[DFT-PBEsol] tetragonal Fe4Ni (space group No. 87), (110) facet, 8.8 Å slab: specific surface energy = 2.99 J m-2
[PET-OMat-S (machine-learned potential)] rhombohedral ordered Cd0.4Zn0.6S0.6Te0.4 (space group No. 160): ΔEf = -0.54 eV/atom
[DFT-PBE] BaSrSi4 (space group P2/m), Ge substituting for Si (site 1 of 2), 1 in 16: electronic density of states near the Fermi level (within about 0.4 eV) = 0.276 states/eV per atom
[PBEsol+D3(BJ)] rhombohedral ordered Mg0.8Zn0.2O (space group No. 166), neutral V_Zn, 40-atom simulation cell: total magnetic moment per cell = 2 μ_B, maximum local spin moment = 0.236 μ_B
[DFT-PBE] tetragonal InSb (indium(III) antimonide) (space group No. 129), isolated sheet, 1L nanosheet (remark: doubtful: the k-mesh, or the interpolation on it, may be too coarse): electronic density of states near the Fermi level (within about 0.2 eV) = 0.210 states/eV per atom
[DFT-PBEsol] bcc indium metal: mean atomic volume = 25.8 A^3/atom; vs observed: In (I4/mmm): volume = 26.02 Å³/atom (diffraction)
[CHGNet 0.3.0 (machine-learned potential)] CuGaW2O8 (space group C2/c): mean atomic volume = 11.3 A^3/atom
[DFT-PBEsol] W2MoS4Se2, isolated sheet: E_vac − E_CBM = 3.79 eV
[WC] cubic Cu3Ni (space group No. 221) (remark: doubtful): Fermi velocity averaged over the Fermi surface = 4.833 10⁵ m/s
[DFT-PBEsol] orthorhombic Zr3WRu2Si3 (space group No. 38), (010) facet, 17.7 Å slab: electronic density of states near the Fermi level (within about 0.2 eV) = 0.525 states/eV per atom
[HSEsol] orthorhombic PbSn3O8 (space group No. 65), neutral V_O (site 1 of 3), 24-atom simulation cell: calculated widest DOS gap near the Fermi level EF = 1.602 eV, calculated energy separation between the highest filled and lowest empty states = 1.602 eV
[PBE+rVV10L] tetragonal ferrous sulfide, isolated sheet, 1L nanosheet: electronic density of states near the Fermi level (within about 0.2 eV) = 0.522 states/eV per atom
[DFT-PBEsol] CoIrNi2Si8 (space group R-3m): electronic density of states near the Fermi level (within about 0.4 eV) = 0.210 states/eV per atom, Voigt–Reuss–Hill shear modulus = 64.66 GPa, Hill Young's modulus EH = 172.6 GPa, C11 = 268.4 GPa, C12 = 129.1 GPa, C13 = 117.3 GPa
[PBEsol+D3(BJ)] monoclinic ordered Cd0.5Mg0.5Cl2 (space group No. 12), isolated sheet, 1L nanosheet (remark: doubtful): directionally averaged hole effective mass (harmonic mean) = 1.101 m_e
[r2SCAN+D4] cubic LiAg2Cd (space group No. 225), (110) facet, 4.6 Å slab (remark: doubtful): electronic density of states near the Fermi level (within about 0.2 eV) = 0.352 states/eV per atom
[DFT-PBEsol] alpha-PbO2-type SnO2 (space group Pbcn), (100) surface, 4.7 Å film: valence band maximum below the vacuum level = 7.90 eV; vs observed: SnO2 (P42/mnm): ionisation energy = 8.6 eV
[HSEsol] monoclinic TaVO5 (space group No. 11), (010) facet, 9.3 Å slab: calculated band gap Eg = 2.67 eV
[MS2] monoclinic ordered GeS0.5Te0.5 (space group No. 8), (010) facet, 8.1 Å slab: valence band maximum below the vacuum level = 5.11 eV
[DFT-PBEsol] ReTe2 (space group Pa-3), (110) surface, 4.6 Å film: vacuum work function = 4.40 eV
[HSEsol] baddeleyite titania: calculated band gap Eg = 3.76 eV; vs observed: TiO2 (phase not stated): band gap = 3.2 eV (bulk)
[DFT-PBE] orthorhombic TiSiGe (space group No. 22), (110) facet, 4.3 Å slab: mean nearest-neighbour distance = 2.522 Å, film thickness (nucleus to nucleus) = 3.291 Å, shortest interatomic distance d_min = 2.513 Å
[DFT-PBE] hexagonal ordered Ge0.75Si0.25 (space group No. 186), (10-10) facet, H-passivated thin film, t = 6.9 Å: valence band maximum below the vacuum level = 4.57 eV
[MACE-MPA-0 (machine-learned potential)] monoclinic Nb4V2C3 (space group No. 12) (remark: doubtful: the cell is unstable against strain in DFT): bulk modulus B0 = 224 GPa
[PBE0@PBE] tetragonal ordered Ca2Si0.5Ge0.5 (space group No. 123), (101) facet, 8.2 Å slab: valence band maximum below the vacuum level = 3.44 eV
[PW91] monoclinic Ga2Al4AsP2Sb3 (space group No. 6): average electron effective mass = 0.11 m_e
[rVV10] monoclinic PdTaNbSe6 (space group No. 8), As_Se (site 1 of 6), on 1 of 30 sublattice sites: energy of substitution = 1.19 eV
[DFT-PBEsol] cubic perovskite potassium niobium oxide: mean atomic volume = 12.7 A^3/atom; vs observed: KNbO3 (P4mm): volume = 12.98 Å³/atom (diffraction)
[PET-OMat-S (machine-learned potential)] trigonal NbMoS2Se2 (space group No. 156), Cl_Se (next to 3 Mo), on 1 of 8 sublattice sites (remark: doubtful: it includes the strain energy of another functional's geometry): energy of substitution = 0.31 eV
[DFT-PBEsol] orthorhombic CoFe (space group No. 65), (010) facet, 11.9 Å slab: net spin moment = 2.19 μB/atom
[DFT-r2SCAN] orthorhombic MnW3Co2Ni2 (space group No. 42) (remark: doubtful: it includes the strain energy of another functional's geometry): ΔE_mix vs. Pmmm Mn2CoNi and Pmmm W2CoNi = -17.27 meV/atom
[PET-OMat-S (machine-learned potential)] C15 SrPt2: ΔEf = -0.87 eV/atom
[DFT-PBE] L12 Fe3Pd, (111) facet, 8.6 Å slab: mean nearest-neighbour distance = 2.594 Å, film thickness (nucleus to nucleus) = 6.535 Å, shortest interatomic distance d_min = 2.569 Å